With HSE06, we obtain for the (0 1 0) surface plane of CsTlCu2Cl4 [I222] (11.9 Å thin film) an IP of 6.8 eV.
Calculations on Ga_Ge (site 2 of 2) in Mo12PtGe3 [Pmmm] (1 out of 6) with HSE06 yield a near-Fermi-level density of states (DOS, window half-width ≈ 0.4 eV) of 0.404 states/eV per atom.
With LDA, we obtain for B_i^{0} in Al2BAs3 [Imm2] (30-site supercell, all Δμ = 0 relative to the elemental phases) (remark: doubtful: it includes the strain energy of another functional's geometry) a formation energy of 2.3 eV.
With HSE06, we obtain for Ta substituting for Nb (site 2 of 2) in Nb2GeO6 [Cc] (1 in 8) a calculated widest DOS gap near the Fermi level EF of 2.880 eV and a calculated E_LUMO − E_HOMO of 2.880 eV.
With PBEsol+D3(BJ), we obtain for Ge_As in Ag2AlAsS4 [P1] (1 out of 4) (remark: doubtful: the moment doesn't fit the electron count, so bands are partly filled on this k-mesh) a total spin magnetic moment of the cell of 0.885 μ_B and a maximum atom-resolved spin moment of 0.150 μ_B.
Calculations on Ta_Nb (next to 12 Co and 4 Nb) in TiNb3Co8 [P3m1] (1 out of 9) with BEEF-vdW yield a near-Fermi-level density of states (DOS, window half-width ≈ 0.4 eV) of 1.530 states/eV per atom, a spin polarisation near the Fermi level of -14.56 %, a total spin magnetic moment of the cell of 16.62 μ_B and a maximum atom-resolved spin moment of 1.128 μ_B.
With PBEsol, we obtain for the (0 1 0) surface plane of barium nickel fluoride (BaNiF4) [Cmc21] (7.2 Å thin film) a maximum atom-resolved spin moment of 1.628 μ_B.
With HSE06, we obtain for P substituting for Bi (site 2 of 2) in La6As2SbBi3 [P-1] (1 in 9) a near-Fermi-level density of states (DOS, window half-width ≈ 0.4 eV) of 0.102 states/eV per atom.
Calculations on the (1 0 0) surface plane of Pt2Pd2Ni5 [C2/m] (20.8 Å thin film) with HSE06 yield a vacuum work function of 4.4 eV.
Calculations on LaInZnTe3 [P21/m] with r2SCAN yield an incompressibility of 20 GPa.
With PET-OMat-S (machine-learned potential), we obtain for Li2CaAg2P2 [R-3m] an incompressibility of 56 GPa.
With MACE-MPA-0 (machine-learned potential), we obtain for Pt2Ag5 [C2/m] (remark: without LO-TO splitting) a maximum zone-center phonon frequency (no LO-TO splitting) of 149 cm⁻¹.
Calculations on a (010)-oriented film of K2NaGaAs2 (ca. 7 Å thick, outermost potassium exchanged for rubidium) with PBEsol+D3(BJ) yield a CBM depth below vacuum of 1.3 eV.
Calculations on VFe2Pd2Pt4 [Cm] with BEEF-vdW (remark: doubtful) yield a net magnetization of 0.6 μB/atom.
With HISS, we obtain for H_i^{0} in LaTa4O12 [Im-3m] (34-atom simulation cell) a near-Fermi-level density of states (DOS, window half-width ≈ 0.4 eV) of 0.244 states/eV per atom.
With r2SCAN, we obtain for P_Se (site 5 of 5) in HfPt2SSe5 [P3m1] (1 out of 20) (remark: doubtful: it includes the strain energy of another functional's geometry) a substitution energy E_sub of 2.1 eV.
With HISS, we obtain for V_Se^{0} (next to 1 Sb and 2 Ti) in a sheet of TiSbSe4 (36-atom simulation cell) a vacuum work function of 5.6 eV.
Calculations on TiMnSb [Pnma] with r2SCAN (remark: doubtful) yield a lattice parameter along the a axis of 6.856 Å, a b of 3.989 Å, a unit cell dimension c of 8.047 Å, a theoretical density of 6.777 g/cm3, an average nearest-neighbor distance of 2.729 Å and a min. internuclear distance of 2.664 Å.
Calculations on the (1 0 0) surface plane of YRh2As2 [P4/nmm] (8.3 Å thin film) with r2SCAN yield a vacuum work function of 4.2 eV.
With MS2, we obtain for copper indium diselenide (CuInSe2) [I-42m] a V/N of 26 A^3/atom. In experiments on CuInSe2 (I-42d), the volume is 24.24 Å³/atom (diffraction).
With PBEsol, we obtain for the (0 1 0) surface plane of ZrCuSn [Pnma] (6.5 Å thin film) a near-Fermi-level density of states (DOS, window half-width ≈ 0.2 eV) of 0.783 states/eV per atom.
With r2SCAN+D3(BJ)-ATM, we obtain for the (11-20) surface plane of LaAu2ZnGa2 [P-3m1] (6.6 Å thin film) a near-Fermi-level density of states (DOS, window half-width ≈ 0.2 eV) of 0.659 states/eV per atom.
With HSE06, we obtain for RbIrPoO6 [P312] a V/N of 18 A^3/atom.
Calculations on Ga12Sn3Sb6TeS2 [Fmm2] with MACE-MPA-0+D3(BJ) (machine-learned potential) yield a G_VRH of 19.39 GPa, a modulus of elasticity (Hill average) of 51.61 GPa, a highest Γ-point phonon frequency of the simulation cell of 234.4 cm⁻¹, a Ga4SnSb2Te–Ga4SnSb2S mixing energy (Fmm2 endmembers as reference) of -6.338 meV/atom, a Poisson's ratio (Hill) of 0.331 and a longitudinal wave velocity of the polycrystalline aggregate of 3.793 km/s.
With r2SCAN, we obtain for Li8Rh4Al3Ga [P-43m] a theoretical density of 4.870 g/cm3, an average nearest-neighbor distance of 2.550 Å, a lattice parameter along the a axis of 5.950 Å and a mean bond length at the Al site for 8-fold coordination of 2.582 Å.
Calculations on the (1 1 0) surface plane of Sc2TiZn3 [P4/mmm] (9.1 Å thin film) with r2SCAN yield a surface formation energy of 1.6 J m⁻².
Calculations on the (001) surface of CaAuAl2 [Cmcm] (10.5 Å film) with TM (remark: doubtful: it includes the strain energy of another functional's geometry) yield a surface formation energy of 1.5 J m⁻².
With PBEsol, we obtain for a (110)-oriented film of Fe4Ge (ca. 9 Å thick, outermost iron exchanged for molybdenum) an average nearest-neighbor distance of 2.418 Å, a thickness excluding van der Waals radii of 7.787 Å and a substituent–host nearest-neighbor distance in the film of 2.397 Å.
With r2SCAN, we obtain for the (0 1 0) surface plane of Ti3Ir [Immm] (8.8 Å thin film) a surface formation energy of 2.2 J m⁻².
With HISS, we obtain for the (1 0 0) surface plane of Ni5Ge [C2/m] (11.0 Å thin film) a calculated bandgap energy of 0.0 eV.
With MACE-MPA-0 (machine-learned potential), we obtain for Zr_Ga in wolframite-type gallium tantalate [P2/c] (1 out of 4) a substitution energy E_sub of -4.1 eV.
With HSE06, we obtain for V_Sn^{0} (site 2 of 2) in Mg4GaSn3 [P4/mmm] (32-site supercell, all Δμ = 0 relative to the elemental phases) (remark: doubtful: it includes the strain energy of another functional's geometry) a formation energy of 0.2 eV.